According to PBEsol, the (11-20) face of GeSi2C2Sn in P3m1, no. 156 (3.5 Å film) has an ionization potential of 4.75 eV.
According to vdW-DF, a two-dimensional crystal of vanadium diselenide in P-3m1, no. 164 (3 layers) has a cleavage energy of 0.28 J m⁻².
According to PBEsol, Nb on the W site (site 2 of 2) in TaW3Si8 (tantalum tungsten silicide) in P4/mmm, no. 123 (1 in 6) has a density of states N(E) averaged over approximately EF ± 0.4 eV of 0.228 states/eV per atom.
According to PET-OMat-S (machine-learned potential), a neutral B interstitial in hcp hafnium (36-atom cell, from the pure elements) has an energy of formation of -0.31 eV.
At the PBE+D3(BJ) level, a two-dimensional crystal of In2TeSe in Cm, no. 8 (1 layer) (remark: doubtful) shows an E_vac − E_CBM of 4.09 eV.
At the LDA level, the (1 0 0) face of Te5Se in C2, no. 5 (17.6 Å film) shows a specific surface energy of 0.62 J m⁻².
At the vdW-DF-cx level, P substituting for Se in Li3LaCSe in Cm (1 in 4) shows a calculated largest Eg near the Fermi energy of 1.501 eV and a calculated gap between the highest occupied and lowest unoccupied levels of 0.000 eV.
At the PBEsol level, Ge on the Ga site (site 1 of 2) in Ta-Ga compound TaGa3 in I4/mmm, no. 139 (1 in 27) shows a density of states N(E) averaged over approximately EF ± 0.4 eV of 0.291 states/eV per atom.
At the r2SCAN+D3(BJ) level, sodium orthothioborate in C2/c, no. 15 shows an E_form of -1.20 eV per atom.
According to PET-OMat-S (machine-learned potential), Ga on the Mo site in MoSiC2 in P-4m2, no. 115 (1 in 8) has an energy of substitution of -0.91 eV.
At the r2SCAN level, a neutral N vacancy in InGaN2 (indium gallium nitride) in P-4m2, no. 115 (under -0.5% of biaxial strain in the (001) plane (on the ordered crystal's own axes), 32-atom cell) shows a calculated largest Eg near the Fermi energy of 1.696 eV and a calculated gap between the highest occupied and lowest unoccupied levels of 0.000 eV. In the lab, In0.5Ga0.5N (alloy, wurtzite, P63mc) shows a band gap of 1.75 eV (film, 295 K, optical absorption).
At the PBEsol level, a neutral C vacancy in wurtzite tin carbide (36-atom cell, Sn-rich) shows an energy of formation of 2.21 eV.
According to PBE, Sn5Sb (tin antimonide) in Cm, no. 8 has a density of states N(E) averaged over approximately EF ± 0.2 eV of 0.519 states/eV per atom.
According to PBE, a two-dimensional crystal of zirconium disulfide (under +1% of biaxial strain in its plane) has an E_vac − E_CBM of 5.23 eV.
According to PBEsol, a neutral Cl vacancy in Sc2BiO4Cl in P4/mmm, no. 123 (32-atom cell) (remark: doubtful) has a net magnetic moment of the simulation cell (spin only) of 1 μB.
At the r2SCAN level, rutile-type iridium oxide shows a density of states N(E) averaged over approximately EF ± 0.4 eV of 0.465 states/eV per atom.
At the SevenNet-l3i5 (machine-learned potential) level, SiHfO4 in P4/nbm shows an E_form of -3.05 eV per atom. In experiments on SiHfO4 (I41/amd), the formation enthalpy is -2050 kJ/mol, or -3.542 eV/atom (powder, 298 K, drop solution calorimetry).
At the HSE06@PBE level, the (0 1 0) face of BeHgZnTe3 (beryllium mercury zinc telluride) in Cm, no. 8 (8.5 Å film) shows a calculated energy band gap of 2.34 eV.
At the PBEsol level, the (10-10) face of rubidium hexafluorostannate in P-3m1, no. 164 (21.4 Å film) shows a calculated energy band gap of 5.14 eV.
At the PBEsol0 level, the (11-20) face of SiGe in P-6m2, no. 187 (5.9 Å film, hydrogen-capped) shows an ionization potential of 5.82 eV.
According to PBEsol, a (001)-oriented slab of niobium (about 12 Å thick, with Fe for the outermost Nb) has a density of states N(E) averaged over approximately EF ± 0.2 eV of 1.452 states/eV per atom, a spin polarization near the Fermi level of -19.44 % and a maximum atom-resolved spin moment of 2.237 μB.
At the PBE level, CrMnSe2 (chromium manganese selenide) in P-3m1, no. 164 (remark: not the ground state) shows a density of states N(E) averaged over approximately EF ± 0.2 eV of 0.527 states/eV per atom, an average band velocity magnitude at EF of 3.454 10⁵ m/s, a spin polarization near the Fermi level of 6.66 % and a maximum atom-resolved spin moment of 3.878 μB.
According to PBE, the (0 1 0) face of Al4P2AsSb in Cm, no. 8 (8.1 Å film) has an E_vac − E_CBM of 4.23 eV.
According to r2SCAN, Ga2InN3 (gallium indium nitride) in P-3m1, no. 164 has a calculated energy band gap of 0.97 eV.